DFT results

YCoFeGe<sub>2</sub> (I-4m2, no. 119) | DFT (r2SCAN) | enthalpy of formation -0.46 eV/atom
Sr4ZnCdPb4O2S12 (P-4) | hybrid DFT (HSE06) (remark: doubtful) | hole conductivity effective mass (directional harmonic mean) 0.526 m₀
Ba2SnTiO6 (P4/mmm), started as Pmm2 | DFT (LDA) | ΔE (vs. P4/mmm phase) 0.00 meV atom⁻¹
rock-salt ScN (Fm-3m, no. 225), +0.75% (110) biaxial strain | OFR2 | mean atomic volume 11.4 Å³/atom; vs experiment: unstrained ScN (Fm-3m): volume 10.94 Å³/atom (diffraction)
YZn<sub>2</sub>Ga<sub>6</sub> (P6/mmm, no. 191) | TM (remark: doubtful: it includes the strain energy of another functional's geometry) | enthalpy of formation -0.12 eV/atom
MgTiCl<sub>6</sub> (P-3, no. 147) | MS2 (remark: doubtful: it includes the strain energy of another functional's geometry) | enthalpy of formation -1.72 eV/atom
In<sub>2</sub>B<sub>4</sub>N<sub>3</sub>As<sub>3</sub> (Amm2, no. 38) | r²SCAN+D3(BJ) | crystallographic density D<sub>x</sub> 4.666 g/cm^3 | mean nearest-neighbor separation 1.770 Å | a-axis length 6.582 Å | b 3.330 Å | cell length c 17.53 Å | mean radius of the first coordination shell around the indium site 1.967 Å
Ba2UCoO6 (Fm-3m) | DFT (PBEsol) (remark: doubtful) | average DOS within approximately ±0.2 eV of the Fermi level 0.557 states/eV per atom | electron spin polarization in an energy window around E<sub>F</sub> -97.44 %